Calculated properties

- tetragonal HfPt4 intermetallic [I4/m], keeping the VPt4 lattice: HSE06 electronic density of states near the Fermi level (within about 0.2 eV) 0.637 states/eV per atom
- orthorhombic ZrHf3CN3 [Immm]: r2SCAN electron-phonon coupling constant λ 0.543, electron mean free path at 300 K 7.681 nm
- monoclinic IrCuAl4 intermetallic [C2/m]: r²SCAN+SOC E_f -0.4 eV/atom
- cubic TaRu2In intermetallic [Fm-3m]: LDA electronic density of states near the Fermi level (within about 0.2 eV) 0.158 states/eV per atom, ⟨vF⟩ 2.922 10⁵ m/s
- tetragonal Cu2NaPSe4 [I-42m]: r2SCAN frequency of the lowest Γ-point optical mode (negative values denote imaginary frequencies) 27.55 cm⁻¹
- hexagonal indium bismuth oxide InBiO2 [P63/mmc], biaxial ε∥ = -2.4%, (11-20) plane: HSE06 (remark: doubtful) total energy per atom referenced to zero strain 15.12 meV/atom
- tetragonal ordered Sc0.5Al0.5N [I41/amd], biaxial ε∥ = -1.5%, (110) plane: r2SCAN total energy per atom referenced to zero strain 8.522 meV/atom, average in-plane stress (tensile positive) -9.023 GPa
- trigonal barium cadmium copper phosphide BaCdCu2P2 [P-3m1]: PET-OMat-S (machine-learned potential) elastic stiffness c44 19.22 GPa, Poisson's ratio (Voigt–Reuss–Hill average) 0.352, longitudinal wave velocity of the polycrystalline aggregate 4.029 km s⁻¹, S-wave velocity of the polycrystalline material 1.924 km s⁻¹, elastic Debye temperature θD 238.3 K
- NaK3TiS4 [P-43m]: LAK (remark: doubtful) directionally averaged hole effective mass (harmonic mean) 5.503 m0
- triclinic calcium bismuth oxide Ca2Bi2O7 [P-1]: r2SCAN electron effective mass m* 0.35 m0
- monoclinic magnesium hafnium titanium nitride Mg2HfTiN4 [P2/m]: N12 elastic Debye temperature θD 720.9 K
- tetragonal zirconium titanium platinum silicide ZrTiPt2Si2 [P-4m2], biaxial ε∥ = -1.6%, (100) plane: r2SCAN lattice parameter c 5.899 angstrom, D_calc 9.215 g/cc, mean nearest-neighbor separation 2.547 angstrom, d_min(Pt–first shell) 2.511 angstrom, d_max from Pt to its first coordination shell 2.645 angstrom, relative change in the (100) interplanar spacing 1.336 %
- rhombohedral CdB2PbO6 [R-3]: PBEsol incompressibility 127 GPa
- ScPt2Cd [I-4m2]: r2SCAN E_f -0.9 eV/atom
- TeSe3O [P1], -2% biaxial strain in the (010) plane: MACE-MPA-0 (machine-learned potential) (remark: without LO-TO splitting) top zone-centre optical mode 522 cm⁻¹
- orthorhombic SnZn3S2Se2 [Cmmm]: PBEsol incompressibility 79 GPa
- rhombohedral BaTiO3 [R3m]: PBEsol lattice parameter a 5.635 angstrom, lattice parameter c 6.923 angstrom, D_calc 6.102 g/cc, mean nearest-neighbor separation 2.063 angstrom, d_min(Ba–first shell) 2.760 angstrom, d_max from Ba to its first coordination shell 2.888 angstrom; vs experiment: a = 5.657, c = 6.957 Å (diffraction); BaTiO3 (tetragonal, P4mm): density = 6.02 g/cm³ (calculated from crystal structure)
- tetragonal Sr4AsBiO [I4mm]: PBEsol volume per atom 29 Å3/atom
- orthorhombic calcium sulfide CaS2 [Cmcm]: HSE06 calculated lowest direct bandgap 2.817 eV, directionally averaged hole effective mass (harmonic mean) 0.553 m0
- stannite SnCdCu2S4: r2SCAN E_f -0.5 eV/atom
- tetragonal palladium nickel germanide PdNiGe [P4/nmm], biaxial ε∥ = +1.5%, (110) plane: r2SCAN relative change in the (110) interplanar spacing -1.229 %
- wurtzite BP [P63mc], +1.5% biaxial strain in the (10-10) plane: TM total energy per atom referenced to zero strain 7.098 meV/atom, average in-plane stress (tensile positive) 6.569 GPa
- TaZr3CN3 [Pmm2], on the lattice of HfZr3CN3: r2SCAN (remark: doubtful: the k-mesh, or the interpolation on it, may be too coarse) electronic density of states near the Fermi level (within about 0.2 eV) 0.330 states/eV per atom
- orthorhombic RbKAsOF5 [Imm2]: LDA volume per atom 15 Å3/atom